We ran HSE06+D3(BJ) on lead on the antimony site (Pb_Sb) (site 2 of 4) in Bi2Sb4Te9 (P3m1) (1 out of 12) and found that its calculated largest gap near EF is 0.257 eV and its calculated HOMO-LUMO energy gap ΔEHL is 0.000 eV. Experiment gives CdS0.8Te0.2 (alloy) an optical gap of 2.0 eV (film, direct allowed transition, Tauc plot). When bromine on the tellurium site (Br_Te) in Cd5S4Te (I-4m2) (1 out of 5) is calculated with HSE, the calculated largest gap near EF is 1.540 eV and the calculated HOMO-LUMO energy gap ΔEHL is 0.000 eV. We ran r²SCAN on Y substituting for Nb in palmierite-type Ba3Nb2O8 (R-3m) (1 in 4) and found that its calculated largest gap near EF is 3.995 eV and its calculated HOMO-LUMO energy gap ΔEHL is 0.670 eV. We ran HSE on neutral interstitial hydrogen (H_i) in Na4FeO3 (Cc) (supercell size: 48 atoms) (remark: doubtful) and found that its calculated largest gap near EF is 1.173 eV. Experiment gives K7NbAs4 (Pmn21) a band gap of 1.8 eV. We ran r²SCAN on K7NbAs4 (Pmn21) and found that its calculated largest gap near EF is 1.561 eV and its calculated HOMO-LUMO energy gap ΔEHL is 1.561 eV. When niobium on the vanadium site (Nb_V) in Ta2VO6 (P42/mnm) (1 out of 4) is calculated with HSE (remark: not the ground state), the calculated largest gap near EF is 0.230 eV, the calculated HOMO-LUMO energy gap ΔEHL is 0.000 eV, the total spin magnetic moment of the cell is 8 μ_B and the largest local magnetic moment (spin contribution) is 2.341 μ_B. When undoped Mg2SiO4 (forsterite, Pnma) is measured, the band gap is 8.7 eV (300 K, normal-incidence specular reflectance). When bismuth on the silicon site (Bi_Si) in wadsleyite (Mg2SiO4) (1 out of 4) is calculated with r²SCAN, the calculated largest gap near EF is 3.243 eV and the calculated HOMO-LUMO energy gap ΔEHL is 0.333 eV. We ran GW (G0W0 from r²SCAN) on potassium incorporated on the rubidium sublattice (site 1 of 2) in RbSe (P31m, trigonal) (1 in 18) and found that its calculated largest gap near EF is 2.947 eV and its calculated HOMO-LUMO energy gap ΔEHL is 2.947 eV. Experiment gives undoped SiO2 (amorphous, fused silica) a band gap of 9.0 eV (298 K). We ran DD-r²SCANH on H substituting for O (site 1 of 2) in SiO2 (P6322) (1 in 24) (remark: doubtful) and found that its calculated largest gap near EF is 5.241 eV. We ran GGA-PBEsol on phosphorus on the carbon site (P_C) in PtZnC4N4 (P42/mcm) (1 out of 16) and found that its calculated largest gap near EF is 2.841 eV and its calculated HOMO-LUMO energy gap ΔEHL is 0.420 eV. When neutral antisite cesium on the potassium sublattice (Cs_K) in Cs3KCl4 (Cmmm) (supercell size: 32 atoms) is calculated with DSH, the calculated largest gap near EF is 8.618 eV and the calculated HOMO-LUMO energy gap ΔEHL is 8.618 eV. We ran DD-r²SCANH on the neutral cesium vacancy (V_Cs) in CsK3Cu2P2 (Pm) (supercell size: 32 atoms) and found that its calculated largest gap near EF is 1.461 eV, its calculated HOMO-LUMO energy gap ΔEHL is 0.248 eV, its total spin magnetic moment of the cell is 1 μ_B and its largest local magnetic moment (spin contribution) is 0.159 μ_B. When the neutral manganese vacancy (V_Mn) in MgMn2Cl6 (C2/m) (supercell size: 36 atoms) is calculated with HSE (remark: not the ground state), the calculated largest gap near EF is 2.252 eV, the calculated HOMO-LUMO energy gap ΔEHL is 1.254 eV, the total spin magnetic moment of the cell is 33 μ_B and the largest local magnetic moment (spin contribution) is 4.601 μ_B. We ran r²SCAN on zinc on the aluminum site (Zn_Al) in WAlO4 (C2/m) (25% Zn-doped) and found that its calculated largest gap near EF is 0.674 eV and its calculated HOMO-LUMO energy gap ΔEHL is 0.000 eV. We ran LC-ωPBE on KTlCl2 (R3m) and found that its calculated largest gap near EF is 9.618 eV and its calculated HOMO-LUMO energy gap ΔEHL is 9.618 eV. We ran r²SCAN on yttrium on the indium site (Y_In) in InPS2Se2 (P1) (1 out of 6) and found that its calculated largest gap near EF is 2.190 eV and its calculated HOMO-LUMO energy gap ΔEHL is 2.190 eV. We ran HSE on a neutral native phosphorus interstitial (P_i) in Al8PAs7 (R3) (supercell size: 64 atoms) and found that its calculated largest gap near EF is 0.722 eV, its calculated HOMO-LUMO energy gap ΔEHL is 0.722 eV, its total spin magnetic moment of the cell is 1 μ_B and its largest local magnetic moment (spin contribution) is 0.194 μ_B. Experiment gives undoped GeO2 (rutile, P42/mnm) a band gap of 4.6 eV. When ruthenium on the germanium site (Ru_Ge) in rutile GeO2 (P42/mnm) (1 out of 16) is calculated with HLE16, the calculated largest gap near EF is 0.884 eV and the calculated HOMO-LUMO energy gap ΔEHL is 0.884 eV. We ran N12 on the neutral barium vacancy (V_Ba) in Ba2CuO2F (R-3m) (supercell size: 42 atoms) and found that its calculated largest gap near EF is 2.573 eV and its calculated HOMO-LUMO energy gap ΔEHL is 0.000 eV. We ran B3LYP on Au3NbTe4 (P-43m) and found that its calculated largest gap near EF is 2.050 eV and its calculated HOMO-LUMO energy gap ΔEHL is 2.050 eV. We ran HSE on In2Ga2AlAs5 (I-4m2) and found that its calculated largest gap near EF is 1.081 eV and its calculated HOMO-LUMO energy gap ΔEHL is 1.081 eV. We ran DD-r²SCANH on neutral antisite magnesium on the zinc sublattice (Mg_Zn) (site 2 of 3) in MgZnSe2 (Cm) (supercell size: 24 atoms) and found that its calculated largest gap near EF is 3.592 eV and its calculated HOMO-LUMO energy gap ΔEHL is 3.592 eV. When CdHg5S6 (P1) is calculated with r²SCAN+D4, the calculated largest gap near EF is 1.551 eV and the calculated HOMO-LUMO energy gap ΔEHL is 1.551 eV. When the neutral oxygen vacancy (V_O) (next to 1 In, 1 Mo and 1 Sb) in MoIn2SbO8 (Cmmm) (supercell size: 24 atoms) is calculated with HSE (remark: not the ground state), the calculated largest gap near EF is 1.829 eV, the calculated HOMO-LUMO energy gap ΔEHL is 1.829 eV, the total spin magnetic moment of the cell is 2 μ_B and the largest local magnetic moment (spin contribution) is 0.598 μ_B.